r2SCAN+U predicts that monoclinic CrVCl2F4 [C2/c, #15] has a cell volume per atom of 19.3 Å^3/atom.
DFT (PBE) predicts that KVF6 [R-3m] has a cell volume per atom of 15.8 Å^3/atom.
DFT (r2SCAN) predicts that orthorhombic CoCl2·2H2O [Immm, #71] has a cell volume per atom of 11.5 Å^3/atom. Measurements on CoH4Cl2O2 (C2/m) find a volume of 12.02 Å³/atom (5 K, diffraction).
DFT (PBEsol) gives tetragonal YCo4Ge2 [P42/mnm, #136] a cell volume per atom of 13.4 Å^3/atom.